At the GGA-PBEsol level, the (1 1 0) surface plane of In2Sc3N5 [No. 139] (film thickness 6.8 Å) shows a surface energy σ of 1.11 J/m^2.

At the GGA-PBE level, the (11-20) surface plane of AlInO3 [No. 161] (film thickness 7.7 Å) shows a conduction band minimum below the vacuum level of 4.73 eV.

At the r²SCAN+rVV10 level, rock-salt HfN [Fm-3m] shows an electronic density of states near the Fermi level (within about 0.4 eV) of 0.305 states/eV per atom.

According to RPBE, MoTaN [No. 129] has an electronic density of states near the Fermi level (within about 0.4 eV) of 0.279 states/eV per atom.

According to HSE06@PBE, the (0001) surface plane of rh-In2O3 (film thickness 7.4 Å) has a conduction band minimum below the vacuum level of 4.95 eV. In the lab, In2O3 (Ia-3) shows an electron affinity of 4.5 eV.

According to PET-OMat-S (machine-learned potential), the (1 1 0) surface plane of Mn [No. 225] (film thickness 5.0 Å) has a surface energy σ of 2.75 J/m^2.

According to PBE0, a neutral Si vacancy (site 1 of 4) in Si6C5Ge [R3] (24-atom cell) (remark: doubtful: the moment doesn't fit the electron count, so bands are partly filled on this k-mesh) has a calculated largest energy gap near the Fermi level of 0.402 eV, a calculated energy of the lowest unoccupied state relative to the highest occupied state of 0.000 eV, a total spin magnetic moment of the cell of 0.998 μ_B and a max. atomic spin moment ms of 0.324 μ_B.

At the HSE06@PBE level, the (0 1 0) surface plane of Ga3PAs2 [No. 44] (film thickness 17.8 Å) shows a calculated smallest direct gap of 1.866 eV.

According to PET-OMAD-S (machine-learned potential), In2SbGa6Al3P12 [C2] has a VRH shear modulus G of 26.74 GPa, a Hill-averaged Young's modulus of 71.33 GPa, a maximum zone-centre phonon frequency ω_max of the modelled cell of 415.5 cm⁻¹, a νH of 0.334, a longitudinal acoustic velocity (polycrystalline average) of 5.237 km/s and a polycrystalline transverse sound velocity of 2.616 km/s.

At the LDA level, the (1 0 0) surface plane of NiIr2Si6 [No. 71] (film thickness 3.9 Å) shows an electronic density of states near the Fermi level (within about 0.2 eV) of 0.537 states/eV per atom.

At the r²SCAN level, GaAlNP [P3m1] shows a calculated energy of the lowest unoccupied state relative to the highest occupied state of 0.000 eV.

At the r²SCAN level, NbN [No. 109] shows a cell volume per atom of 10.9 Å³ per atom. Measurements on NbN (Fm-3m) find a volume of 10.52 Å³/atom (diffraction).

According to r²SCAN+rVV10, WVS3Se [P3m1] has an electronic density of states near the Fermi level (within about 0.4 eV) of 0.208 states/eV per atom, a spin polarization near the Fermi level of -38.87 % and a max. atomic spin moment ms of 0.838 μ_B.

According to GGA-PBEsol, InAuAg2 [No. 22] has a cell volume per atom of 17.8 Å³ per atom.

At the revPBE level, the (1 0 0) surface plane of orthorhombic MgSiN2 (film thickness 13.3 Å) (remark: doubtful: it includes the strain energy of another functional's geometry) shows a surface energy σ of 1.74 J/m^2.

At the SCAN level, the (0 0 1) surface plane of trirutile Ta2MgO6 (film thickness 18.4 Å) shows a conduction band minimum below the vacuum level of 4.75 eV.

According to RPBE, a sheet of NbSSe (remark: doubtful) has a WF of 5.72 eV.

According to EAM (force field), the (0 0 1) surface plane of Au2Pd [No. 63] (film thickness 4.1 Å) has a surface energy σ of 1.23 J/m^2.

At the GGA-PBEsol level, ZrTi3O8 [No. 25] shows a calculated largest energy gap near the Fermi level of 2.790 eV and a calculated energy of the lowest unoccupied state relative to the highest occupied state of 2.790 eV.

At the GGA-PBE level, the (0 1 0) surface plane of ZnCd2S2Se [No. 44] (film thickness 8.3 Å) shows a calculated smallest direct gap of 1.482 eV.

At the GGA-PBE level, neutral antisite barium on the hafnium sublattice in BaHfSbBi [No. 160] (28-atom cell, chemical potentials of the pure elements) shows an E_f of -0.21 eV.

According to GGA-PBEsol, Sn substituting for Sc in Sc2O3 [R-3c] (25% Sn) (remark: doubtful: the moment doesn't fit the electron count, so bands are partly filled on this k-mesh) has a calculated largest energy gap near the Fermi level of 2.305 eV and a calculated energy of the lowest unoccupied state relative to the highest occupied state of 0.000 eV. In the lab, undoped Sc2O3 (cubic, Ia-3) shows a band gap of 6.0 eV.

At the LDA level, substitutional sulfur on the tellurium site in 2H-WTe2 (1/16 substitution) shows a calculated largest energy gap near the Fermi level of 0.734 eV and a calculated energy of the lowest unoccupied state relative to the highest occupied state of 0.734 eV. In experiments on WTe2 (1T' monolayer, Pmn21), the band gap is 0.06 eV (monolayer, film, ARPES).

At the WC level, Zn2HfGeO6 [R3] shows a mh* (harmonic average over directions) of 3.523 m_0 and a mixing energy relative to ZnHfO3 and ZnGeO3 in the R3c structure of -6.217 meV per atom.

According to GGA-PBEsol, Li2NbOsO6 [R-3] has an electronic density of states near the Fermi level (within about 0.4 eV) of 0.390 states/eV per atom and a spin polarization near the Fermi level of 22.48 %.

At the GGA-PBE level, beta-CuBr [P63mc] shows a cell volume per atom of 23.5 Å³ per atom. When CuBr (P63mc) is measured, the volume is 23.77 Å³/atom (diffraction).

At the r²SCAN level, the (1 1 0) surface plane of alpha-Fe (film thickness 9.8 Å) shows a WF of 5.02 eV. Experimentally, it has a work function of 5.05 eV (bcc, single crystal, (110) face).

According to GGA-PBE, V3CN2 [No. 164] has a length of lattice vector a of 2.913 Å and a lattice parameter c of 7.196 Å.

At the HSE06@PBE level, a 2D form of MoWSe4 [No. 51] (N = 3 layers) shows a calculated Eg of 1.44 eV. Experimentally, Mo0.5W0.5Se2 (monolayer, P63/mmc) has an optical gap of 1.57 eV (monolayer, 300 K, photoluminescence).

According to GGA-PBEsol, substitutional zinc on the palladium site (site 1 of 3) in Pd4Pt2Si3 [No. 38] (1/16 substitution) has a substitutional energy of 1.18 eV.

At the GGA-PBE level, the (010) surface of Ga2Al3As3Sb2 [Cm] (8.4 Å film) shows a calculated Eg of 0.98 eV.

At the LDA level, the (10-10) surface plane of Nb2CN [No. 166] (film thickness 3.6 Å) shows a WF of 3.77 eV.